Computed values

According to rev-vdW-DF2, the (010) facet of distorted 1T-niobium ditelluride (5.4 Å thin film) has a work function of 5.26 eV. At the PET-MAD-S 1.6 (machine-learned potential) level, monoclinic Li<sub>2</sub>GeS<sub>3</sub> (lithium metathiogermanate) in Cc shows a formation energy of -1.06 eV/atom. At the DFT-PBE level, monoclinic ordered Sn<sub>0.4</sub>Ge<sub>0.6</sub>Se<sub>0.4</sub>S<sub>0.6</sub> in Cm (remark: doubtful: it includes the strain energy of another functional's geometry) shows a formation energy of -0.28 eV/atom. At the DFT-PBE level, the (010) facet of monoclinic ordered Sb<sub>2</sub>Se<sub>0.5</sub>Te<sub>2.5</sub> in Cm (4.2 Å thin film) shows a calculated smallest direct gap of 1.514 eV. At the DFT-PBEsol level, the (100) facet of monoclinic Ag<sub>3</sub>CsS<sub>2</sub> in C2/m (21.9 Å thin film) shows an ionization potential of 4.02 eV. At the DFT-PBE level, orthorhombic Co<sub>3</sub>Ir<sub>2</sub> in Immm shows a volume of 12.5 Å³/atom. According to DFT-PBE, a two-dimensional crystal of monoclinic ordered Cd<sub>0.5</sub>Zn<sub>0.5</sub>Cl<sub>2</sub> in P2/m (1L nanosheet) has an ionization potential of 7.84 eV. When MgSiP2 (I-42d) is measured, the volume is 20.65 Å³/atom (diffraction). At the DFT (LDA) level, MgSiP2 in R-3m shows a volume of 16.3 Å³/atom. According to PBE+D3(BJ), a sheet of Hf2ZrS6 in R-3 (1 layer) has an electron effective mass of 0.44 m_e. At the DFT-PBEsol level, the (11-20) surface of In3AsSb2 in P3m1 (4.5 Å film) shows a mean distance to the nearest neighbour of 2.693 Å, a distance between the film's outermost nuclei of 3.076 Å and a shortest distance between two atoms of 2.595 Å. Experimentally, BeO (wurtzite, P63mc) has a band gap of 10.6 eV. At the DFT-PBEsol level, tetragonal BeO (beryllium oxide) in P4<sub>2</sub>/mnm shows a calculated widest gap near the Fermi level of 7.090 eV and a calculated gap between filled and empty levels of 7.090 eV. According to PBE+D3(BJ), a two-dimensional crystal of monoclinic ReMoS<sub>4</sub> in Pm (4-layer) has a density of states within about 0.2 eV of the Fermi level of 0.470 states/eV per atom.